First-principles data

Zr13Fe2 in P-1, triclinic | DFT-r2SCAN | largest spin magnetic moment in an atom-centered sphere: 1.40 μ_B
CaMnGe2O6 in C2/c | r²SCAN+U | largest spin magnetic moment in an atom-centered sphere: 4.21 μ_B; vs experiment: ordered moment = 4.17 μB (for Mn, 2 K, neutron powder diffraction)
Zn2FeCr3O8 in R-3m, rhombohedral | r²SCAN+U | largest spin magnetic moment in an atom-centered sphere: 3.99 μ_B
SrAlRuO6 in P312, trigonal | DFT-r2SCAN | largest spin magnetic moment in an atom-centered sphere: 0.53 μ_B
V2Ni9Sb in P4/mmm, tetragonal | DFT-r2SCAN | largest spin magnetic moment in an atom-centered sphere: 0.58 μ_B
FrAmPo2 in R-3m, rhombohedral | r²SCAN+rVV10 | largest spin magnetic moment in an atom-centered sphere: 6.34 μ_B
Nb2Mn12P7 in P-6, hexagonal | DFT-r2SCAN | largest spin magnetic moment in an atom-centered sphere: 3.39 μ_B
Cr4CoIr3 in I4/mmm, tetragonal | DFT-r2SCAN | largest spin magnetic moment in an atom-centered sphere: 2.64 μ_B